With WC, we obtain for Rb2TlInO4 in P2/m (-1% biaxial strain in the (010) plane) a calculated lowest direct band-gap energy E_dir of 1.423 eV.
With rMS-RPBEl, we obtain for MoScN3 in Ama2, no. 40 ((100) biaxial strain, ε = +1.5%) a calculated lowest direct band-gap energy E_dir of 1.444 eV.
Calculations on Zn2Cd2CaSe5 in R3m, no. 160 with HSE yield a calculated lowest direct band-gap energy E_dir of 1.733 eV.
Calculations on NbAlO4 in P2/c, no. 13 with evGW0@r²SCAN yield a calculated lowest direct band-gap energy E_dir of 5.397 eV.
With GGA-PBEsol, we obtain for CdAg2SiSe3Te in Cm, no. 8 ((100) biaxial strain, ε = -3%) a calculated lowest direct band-gap energy E_dir of 0.267 eV.
With PBE0, we obtain for CuCdGaS3 in Cm (+3% biaxial strain in the (001) plane, other dimensions held) a calculated lowest direct band-gap energy E_dir of 1.902 eV.
Calculations on AuSiAs in R3m (+3% uniaxial strain along [11-20], other dimensions held) with DD-RSH-CAM yield a calculated lowest direct band-gap energy E_dir of 1.927 eV.
With HISS, we obtain for GaY2Sc3N6 in P3m1, no. 156 (constrained to the Sc3In2GaN6 lattice) a calculated lowest direct band-gap energy E_dir of 4.191 eV.
With HSE, we obtain for Mo2YLaN6 in Amm2, no. 38 ((010) biaxial strain, ε = -1.5%) a calculated lowest direct band-gap energy E_dir of 1.788 eV.
With LDA, we obtain for SbF3 in Ama2, no. 40 (P = 1.5 GPa) a calculated lowest direct band-gap energy E_dir of 4.744 eV.
Calculations on VF5 in P4/n (at 6 GPa) with vdW-DF2 yield a calculated lowest direct band-gap energy E_dir of 3.058 eV.
With DD-r²SCANH, we obtain for Zn4MgSSe4 in I-4m2, no. 119 (-1% strain applied along the [001] axis) a calculated lowest direct band-gap energy E_dir of 3.217 eV.
Calculations on Mo2W2Te5Se3 in Pm, no. 6 with M06-SX yield a calculated lowest direct band-gap energy E_dir of 1.328 eV.
With r²SCAN, we obtain for Ga3GeCN3 in Pm, no. 6 (P = 3 GPa) a calculated lowest direct band-gap energy E_dir of 2.559 eV.
With LDA, we obtain for BiLuLi2Te4 in P2/m, no. 10 a calculated lowest direct band-gap energy E_dir of 1.318 eV.
With MN12-SX, we obtain for ordered Ge0.5Si0.5O2 in Cmmm, no. 65 a calculated lowest direct band-gap energy E_dir of 5.212 eV.
Calculations on ordered Ge0.125Si0.875 in P-4m2, no. 115 with r²SCAN+rVV10 yield a calculated lowest direct band-gap energy E_dir of 0.833 eV.
With M08-HX, we obtain for Zn4SSeTe2 in P3m1 a calculated lowest direct band-gap energy E_dir of 3.951 eV.
With HSE, we obtain for GaSc6N7 in I4/mmm, no. 139 a calculated lowest direct band-gap energy E_dir of 1.051 eV.
Calculations on GaYCO in R-3m, no. 166 with HSE yield a calculated lowest direct band-gap energy E_dir of 2.629 eV.
Calculations on PbHfO4 in P-42_1m, no. 113 (constrained to the HfSnO4 lattice) with HSE yield a calculated lowest direct band-gap energy E_dir of 3.200 eV.
Calculations on ZnAl2GeO6 in R3 (on the lattice of ZnAl2SnO6) with GW (G0W0@HSE06) yield a calculated lowest direct band-gap energy E_dir of 6.071 eV.
Calculations on α-SnS in Pnma, no. 62 (under biaxial strain of +3% in the (100) plane, other dimensions fixed) with HSE (remark: doubtful: the result may owe much to the strain of another method's geometry) yield a calculated lowest direct band-gap energy E_dir of 1.962 eV. Measurements on unstrained SnS (alpha-SnS, orthorhombic Pnma) find a smallest direct gap of 1.39 eV (single crystal, 27 K, spectroscopic ellipsometry).
With WC, we obtain for HgAg2SiS4 in I-42m, no. 121 a calculated lowest direct band-gap energy E_dir of 0.548 eV.